DFT results

When BeW2O7 (space group R3) is calculated with r2SCAN, the atomic volume is 17 Å^3/atom. We ran HSE06 on CuOsF6 (space group P-1) and found that its atomic volume is 14 Å^3/atom. We ran r2SCAN on the Hf-Ti-Ir-Cu compound Hf3Ti2Ir3Cu (space group P6_3/mcm) and found that its atomic volume is 17 Å^3/atom. When Na2LiGdBr6 (space group R3) is calculated with r2SCAN+rVV10, the atomic volume is 29 Å^3/atom. We ran r2SCAN on BeVO2(AsO4) (space group P1) and found that its atomic volume is 16 Å^3/atom. When potassium lanthanum tetrafluoride (space group I4_1/amd) is calculated with PBE, the atomic volume is 18 Å^3/atom. When the calcium manganese oxide CaMn2O4 (space group I4_1/a) is calculated with r2SCAN+U+rVV10, the atomic volume is 11 Å^3/atom. As measured, CaMn2O4 (Pbcm) has a volume of 10.91 Å³/atom (300 K, diffraction). We ran r2SCAN on the barium lead aluminum oxide Ba3Pb2Al2O10 (space group P-3m1) and found that its atomic volume is 17 Å^3/atom. We ran r2SCAN on the scandium platinum germanide ScPt2Ge (space group Cmcm) and found that its atomic volume is 17 Å^3/atom. We ran r2SCAN on Sm(SeO3)F (space group P21/m) and found that its atomic volume is 18 Å^3/atom. When the titanium vanadium phosphide TiVP2 (space group Pnnm) is calculated with r2SCAN, the atomic volume is 15 Å^3/atom. When the cobalt zinc germanide CoZnGe (space group Fddd) is calculated with r2SCAN, the atomic volume is 14 Å^3/atom. When the beryllium manganese fluoride BeMnF4 (space group Cmcm) is calculated with PBE, the atomic volume is 13 Å^3/atom. We ran PBE on Sc3SiC (space group Pm-3m) and found that its atomic volume is 17 Å^3/atom. When HgCd3 (space group R-3m) is calculated with r2SCAN, the atomic volume is 23 Å^3/atom. When ordered Ba0.5Sr0.5I2 (space group I4_1/amd) is calculated with HSEsol, the atomic volume is 44 Å^3/atom.